| compound | symmetry | case | functional | remark | result | measured |
|---|---|---|---|---|---|---|
| Cd3SeTe2 | P3m1 | external pressure of 1.5 GPa | bond-order (force field) | - | mean atomic volume 30.6 Å^3/atom | - |
| hafnium zirconium vanadium nitride HfZr2VN4 | P4mm | +1% (001) biaxial strain | GGA-PBE | - | unit-cell parameter a 3.224 Å; lattice parameter c 8.934 Å; volumetric mass density 8.370 g/cm^3; ⟨dNN⟩ 2.174 Å; minimum first-shell distance around Zr 2.149 Å; distance from zirconium to the furthest atom in its first coordination sphere 2.371 Å | - |
| magnesium cadmium zinc oxide Mg2CdZnO4 | P4/mmm | external pressure of 6 GPa | GGA-PBEsol | - | wavenumber of the lowest-lying optical phonon at the Brillouin zone centre (negative if imaginary) 111.6 cm⁻¹ | - |
| magnesium oxide (MgO) | Fm-3m | -1.5% (111) biaxial strain | r²SCAN | - | mean atomic volume 9.1 Å^3/atom | unstrained MgO (Fm-3m): volume = 9.34 Å³/atom (296 K, diffraction) |
| titanium tungsten oxide TiWO5 | Amm2 | - | GGA-PBEsol | - | mean atomic volume 12.9 Å^3/atom | - |
| La2FeAlO6 | P4/mmm | at 20 GPa | PBE+U | - | D(E) averaged from about 0.2 eV below to about 0.2 eV above EF 0.043 states/eV per atom; DOS spin polarization near EF -9.59 % | - |
| TaW2MoS8 | P-6m2 | +1% biaxial strain in the (0001) plane, other dimensions held | PBE+D3(BJ) | - | D(E) averaged from about 0.4 eV below to about 0.4 eV above EF 0.174 states/eV per atom; E(ε) − E(0) 2.833 meV atom⁻¹; mean in-plane normal stress in the tension-positive convention 2.790 GPa | - |
| Ga6Se5S | Cm | - | PET-OMat-S+D3(BJ) (machine-learned potential) | - | mean atomic volume 24.0 Å^3/atom | - |
| Ir2CoAl3 intermetallic | C2/m | - | GGA-PBE | doubtful | D(E) averaged from about 0.4 eV below to about 0.4 eV above EF 0.327 states/eV per atom; DOS spin polarization near EF 16.17 % | - |
| 1T-platinum ditelluride | - | - | revPBE | - | D(E) averaged from about 0.2 eV below to about 0.2 eV above EF 0.414 states/eV per atom; mean carrier speed at the Fermi energy 5.005 10⁵ m/s | - |
| ordered Sn0.5Ge0.5S | Pmn21 | external pressure of 2 GPa | LDA | - | mean atomic volume 20.3 Å^3/atom | - |
| NbMoCo6 intermetallic | P-6m2 | - | SevenNet-l3i5 (machine-learned potential) | without LO-TO splitting | highest phonon wavenumber at q = 0 (without LO–TO splitting) 269 cm⁻¹ | - |